DFT (LDA) run on ordered Si0.5Ge0.5 in Imm2 finished: computed smallest direct gap = 0.349 eV
DFT-PBEsol run on InAsAlN3 in P21 finished: density = 5.518 g/cm3, ⟨d_NN⟩ = 1.911 Å, lattice parameter along the a axis = 5.452 Å, b-axis length = 5.886 Å, c-axis length = 5.561 Å, lattice parameter β (conventional cell) = 119.2 degrees
DFT-PBE run on In3GaAl4O12 in R3 finished: hole conductivity effective mass (directional harmonic mean) = 2.784 m_e
DFT (LDA) run on ordered Ge0.75Si0.25S2 in R-3m finished: formation enthalpy = -0.4 eV/atom
HSE06@PBE run on Pb2ZrSnO6 in Amm2, -2.25% biaxial strain in the (100) plane finished: computed smallest direct gap = 3.313 eV
PW91 run on ZrSSe, ultrathin sheet finished: ionization potential (IP) = 5.7 eV
DFT-PBEsol run on Pb2ZrHfO6 in P4mm finished: hole conductivity effective mass (directional harmonic mean) = 0.566 m_e
MACE-MPA-0+D3(BJ) (machine-learned potential) run on InGa5P3As3 in Pm, +2% uniaxial strain along [001] finished: strain energy = 2.725 meV per atom, σ (uniaxial, tension positive) = 1.930 GPa
HSE06@PBE run on 2H-tin disulfide in P-3m1, +1.5% shear strain between [11-20] and [0001] (remark: doubtful: the k-points may have missed a band edge, or a crossing of bands) finished: computed band-gap energy = 2.1 eV [experiment: unstrained SnS2 (P-3m1): band gap = 2.34 eV (indirect absorption edge at 5-300 K)]
DFT (r2SCAN) run on L12 TiAl3 in Pm-3m finished: atomic volume = 15 Å3/atom
DFT-PBE run on KSbS2 in C2/c finished: hole conductivity effective mass (directional harmonic mean) = 0.974 m_e
DFT (LDA) run on RbKTe3 in Cmc21 finished: hole conductivity effective mass (directional harmonic mean) = 0.814 m_e
rigid-ion Morse (force field) run on ZrSnO4 in Cmmm finished: atomic volume = 12 Å3/atom
DFT (LDA) run on gold finished: elastic modulus C44 = 65.79 GPa, Poisson's ratio ν_H in the Hill approximation = 0.408, speed of sound (longitudinal, polycrystalline) = 3.699 km s⁻¹, polycrystalline shear wave velocity = 1.459 km s⁻¹, elastic-constant Debye temperature T_D = 192.8 K [experiment: C44 = 42 GPa (cubic, single crystal, 296.5 K), Poisson's ratio = 0.42 (fcc), longitudinal speed of sound = 3.24 km/s (polycrystal, 295 K), transverse speed of sound = 1.2 km/s (approximate), Debye temperature = 165 K (compiled low-temperature limit)]
DFT-PBEsol run on As3Ga2AlN6 in Cm finished: hole conductivity effective mass (directional harmonic mean) = 1.103 m_e
DFT-PBE run on Ni3Pd in Pmmn finished: net magnetic moment μ = 0.6 μB/atom [experiment: Ni0.75Pd0.25 (alloy, Fm-3m): saturation moment per atom = 0.59 μB]
HSE06@PBE run on InGa5As6 in Pmm2, +6.75% shear strain between [001] and [100] (remark: doubtful: the step to a band edge, which was taken from another method's bands, may not hold here) finished: computed smallest direct gap = 0.247 eV
DFT-PBEsol run on Sc4CdPb in P-6m2, +1% uniaxial strain along [1-100] finished: average transverse strain = -0.327 %
r2SCAN+rVV10 run on NbFe6Ge6 in P6/mmm, no spin (remark: doubtful: it includes the strain energy of another functional's geometry) finished: energy difference E − E(FM start) = 671.5 meV per Fe atom
PBE+D3(BJ) run on Nb2Mo2Se5Te3 in P3m1 finished: DOS near E_F (about ±0.4 eV) = 0.442 states/eV per atom, spin polarization P close to the Fermi level = -7.30 %, largest single-site spin moment (m_max) = 0.273 μ_B
DFT (r2SCAN) run on PbCaZrRuO6 in F-43m finished: computed band-gap energy = 0.0 eV
DFT-PBEsol run on wurtzite cadmium sulfide finished: atomic volume = 25 Å3/atom [experiment: volume = 25.12 Å³/atom (diffraction)]
DFT (LDA) run on ordered Sc0.75Ga0.25N in Cmmm finished: density = 5.159 g/cm3, ⟨d_NN⟩ = 2.162 Å, lattice parameter along the a axis = 6.123 Å, b-axis length = 8.858 Å, c-axis length = 3.093 Å, mean Ga-site bond distance (CN = 6) = 2.175 Å
DFT-PBEsol run on CoPdSi2 in P21, +3% biaxial strain in the (100) plane finished: atomic volume = 13 Å3/atom
r2SCAN+D3(BJ) run on CdPSe3 in R-3, -1% biaxial strain in the (0001) plane finished: lattice strain Δd/d_0 of the (0001) planes = 0.669 %
DFT-PBEsol run on SnZn4SeTe4 in Cm finished: computed band-gap energy = 0.0 eV
PET-OMAD-S (machine-learned potential) run on HfNb3Si4 in Pm (remark: without LO-TO splitting) finished: highest phonon wavenumber at q = 0 (without LO–TO splitting) = 428 cm-1
DFT (r2SCAN) run on Ge2Si in P3m1, +2% uniaxial strain along [11-20], other dimensions held finished: strain energy = 4.216 meV per atom, σ (uniaxial, tension positive) = 3.225 GPa
GFN1-xTB (tight binding) run on Ga6PAs5 in P3m1 finished: atomic volume = 24 Å3/atom
MACE-MPA-0 (machine-learned potential) run on ZnAu2PbSn2 in R3m finished: atomic volume = 25 Å3/atom
PET-OMAD-S (machine-learned potential) run on Ag5PS4Cl2 in Amm2, +1% uniaxial strain along [001] finished: atomic volume = 21 Å3/atom [experiment: unstrained Ag5PS4Cl2 (Amm2): volume = 21.53 Å³/atom (diffraction)]
RPBE run on PZT 50/50 in P4mm (remark: doubtful: it includes the strain energy of another functional's geometry) finished: formation enthalpy = -2.2 eV/atom